First-principles data

crystal & space group & case & functional & remark & result & experiment \\
\hline
monoclinic SiP & C2/m, monoclinic & -1.5% uniaxial strain along [010] & rVV10 & without LO-TO splitting & top zone-centre optical mode 529 cm^-1 & unstrained SiP (Cmc21): highest zone-centre phonon 554 cm⁻¹ (polarised Raman) \\
half-Heusler PtHfGe & F$\bar{4}$3m, cubic & at 5 GPa & PET-OMat-S (machine-learned potential) & - & lattice thermal conductivity (κ$_{xx}$ + κ$_{yy}$ + κ$_{zz}$)/3 at 300 K 16.73 W m-1 K-1; κ$_l$,avg (300 K, no isotope scattering) 17.11 W m-1 K-1 & - \\
Al3GaSb2Bi2 & Fmm2 & -3% uniaxial strain along [010], other dimensions held & CAM-B3LYP+SOC & without LO-TO splitting & top zone-centre optical mode 343 cm^-1 & - \\
tetragonal Zn$_2$Y$_3$Si & P4/mmm, tetragonal & - & r²SCAN+SOC & - & calculated E$_{gap}$ 0.0 eV & - \\
KCsMg2As2 & P4mm & - & DFT (PBEsol) & - & atomic volume 29 A^3/atom & - \\
rhombohedral AgSr$_2$P & R$\bar{3}$m, rhombohedral & - & MACE-MPA-0 (machine-learned potential) & - & Voigt–Reuss–Hill shear modulus 13.11 GPa; VRH Young's modulus 34.34 GPa; elastic modulus C$_{11}$ 59.03 GPa; elastic modulus C$_{12}$ 20.26 GPa; elastic modulus C$_{13}$ 21.13 GPa; elastic modulus C$_{33}$ 35.29 GPa & - \\
HfAlC2 & P4/mmm & - & MS0 & - & heat of formation 0.0 eV atom⁻¹ & - \\
tetragonal Zr$_2$TaCN$_2$ & I4mm, tetragonal & - & DFT (PBEsol) & - & atomic volume 12 A^3/atom & - \\